Calculated properties

Compound	Symmetry	System	Functional	Remark	Result	lab value
Rb2PdF3Br	Amm2	(110) surface, 9.0-Å-thick slab	vdW-DF3-opt1	doubtful: the cells may differ in a second way, such as a distortion that only some of them made, so their differences needn't come from the stated change	ionization potential (IP) 4.87 eV	-
B2NP	Pmn21	(100) surface, 4.3 Å film	r²SCAN+D3(BJ)-ATM	-	calculated lowest direct bandgap 1.146 eV	-
LiCaSb	Pnma	lithium-site nickel, sublattice concentration 1/8	PBEsol	doubtful	energy of substitution 1.44 eV	-
TiTa5	P2_1/m	titanium-site tungsten, sublattice concentration 1/4	r2SCAN	-	energy of substitution -0.35 eV	-
Bi2O2ClBr	P4mm	bismuth-site lead (site 2 of 2), sublattice concentration 1/8	LDA	-	energy of substitution 1.32 eV	-
ScZrP2	R-3m	(11-20) surface, 7.4 Å film	r²SCAN+SOC	doubtful: it includes the strain energy of another functional's geometry	surface energy per unit area 1.66 J/m²	-
Ti3Nb2C2N3	I4/mmm	-	HISS	-	DOS near EF (about ±0.4 eV) 0.296 states/eV per atom	-
SrMg2Cu2Sn2	R-3m	magnesium-site silver, sublattice concentration 1/8	r2SCAN	-	energy of substitution 0.30 eV	-
NbTe2 (niobium ditelluride)	P6_3/mmc	sheet, 1L	OFR2	-	calculated VBM–CBM gap 0.00 eV	bulk NbTe2 (C2/m): band gap = 0 eV (a metal, no gap)
Ta11CdS24	P-62m	-	r²SCAN+D3(BJ)	-	a 5.846 Å; unit-cell edge length c 23.82 Å	-
HfW2RuO8	Cmm2	-	PBEsol	without LO-TO splitting	highest Γ-point phonon frequency 819 cm-1	-
Cd2SnBr6	C2/m	neutral Sn vacancy, 36-atom cell, from the pure elements	HSE06+D3(BJ)	doubtful: it includes the strain energy of another functional's geometry	ΔEf 1.86 eV	-
Mg2GaBiN4	Pmc2_1	-	PET-OMAD-S+D3(BJ) (machine-learned potential)	-	E_f -0.32 eV atom⁻¹	-
Ca2AlGeP	P2_1/m	neutral germanium vacancy defect, periodic cell with 30 atoms	r2SCAN	-	calculated largest spacing between adjacent energy levels near the Fermi level 0.378 eV; calculated highest occupied to lowest unoccupied eigenvalue gap 0.303 eV	-
MnAl11Au	Cm	-	LDA	-	DOS near EF (about ±0.4 eV) 0.435 states/eV per atom	-
NbMoN	P4/nmm	(100) surface, 12.3-Å-thick slab	PBEsol	-	DOS near EF (about ±0.2 eV) 0.489 states/eV per atom	-